When CoCrLi2O4 (space group Imma) is calculated with PBE+U, the largest spin moment on one atom is 2.900 μB.
We ran PBEsol on BaMnO6SrW (space group F-43m) (P = 4 GPa) (remark: doubtful: the k-mesh, or the interpolation on it, may be too coarse) and found that its largest spin moment on one atom is 3.018 μB.
When CaCrO7Ti2 (space group P21/m) is calculated with r2SCAN, the largest spin moment on one atom is 2.090 μB.
We ran PBE on Li2Mn3NiO8 (space group R-3m) (-1% (0001) biaxial strain) (remark: not the ground state) and found that its largest spin moment on one atom is 2.432 μB, its energy relative to the unstrained cell is 1.843 meV/atom and its mean in-plane stress, positive in tension is -2.947 GPa. Experiment gives LiNi0.5Mn1.5O4 (P4332) an ordered moment of 2.8 μB (for Mn, at 5 K, by neutron diffraction, on a powder).
We ran PBE+U on Gd3Pt6Ga2 (space group Im-3m) and found that its largest spin moment on one atom is 6.950 μB.
When Br4LiV (space group I41md) is calculated with HSE03, the largest spin moment on one atom is 1.918 μB.
We ran r2SCAN on CoO3Rh (space group Cmcm) and found that its largest spin moment on one atom is 2.680 μB.
We ran PBE on Fe5Sn4Ti18 (space group Pm) and found that its largest spin moment on one atom is 0.000 μB.
When F4MnPd (space group I4/mcm) is calculated with r2SCAN, the largest spin moment on one atom is 4.630 μB.
When In3FeO6 (space group Pc) is calculated with PBE+U, the largest spin moment on one atom is 4.290 μB.
We ran r2SCAN on BaNi2O8P2 (space group R-3) (+0.5% (10-10) biaxial strain) and found that its largest spin moment on one atom is 1.688 μB. As measured, unstrained BaNi2O8P2 (R-3) has an ordered moment of 2 μB (for Ni, 4.2 K, neutron diffraction).
When O8Ti3V (space group Cm) (-1.5% (001) biaxial strain) is calculated with PBE+U, the largest spin moment on one atom is 1.027 μB.
When CoO3Zn (space group R-3) (uniaxial strain ∥ [0001]: +0.5%) is calculated with PW91, the largest spin moment on one atom is 0.659 μB.
When Cd4MnSe5 (space group R3m) is calculated with r2SCAN, the largest spin moment on one atom is 4.430 μB.
We ran PBE+U on Fe2O4Pt (space group Imma) and found that its largest spin moment on one atom is 3.720 μB.
When Co4Ge6La3Pt2 (space group P4mm) is calculated with PBE, the largest spin moment on one atom is 0.550 μB.